Computed values

formula  symmetry  theory  remark  volume [Å³ per atom]  observed
stannous fluoride (SnF2)  Fm-3m  LDA  -  15.5  SnF2 (P212121): volume 18.11 Å³/atom (diffraction)
bismuth-I  -  PET-OMat-S (machine-learned potential)  -  36.7  volume 34.99 Å³/atom (4 K, diffraction)
ordered Hf0.5Ti0.5O2  I-4m2  MACE-MPA-0+D3(BJ) (machine-learned potential)  -  12.8  -
NbTa2C3  P-3m1  PBE  -  11.2  -
ordered GeS0.5Te0.5  Cm  PET-OMat-S (machine-learned potential)  -  25.0  -
rubidium tetrachloroplatinate (Rb2PtCl4)  P4/mmm  PBEsol  -  31.6  -
SnSi2  I41/amd  PBEsol  -  24.4  -
TiZrHf2O8  C222  r²SCAN+D3(BJ)  -  13.4  -
Na3ClI2  P-3m1  PET-MAD-S 1.6 (machine-learned potential)  -  29.2  -
hcp Cd  P63/mmc  PET-MAD-S 1.6 (machine-learned potential)  doubtful: it relaxed to a cell whose proportions differ from the given one's by over 8%  22.3  volume 21.59 Å³/atom (diffraction)
Na2SbPN4  I-4  PET-MAD-S 1.6 (machine-learned potential)  -  13.0  -
ordered Zr0.75Ti0.25O2  I-42m  PET-MAD-S 1.6 (machine-learned potential)  -  11.1  -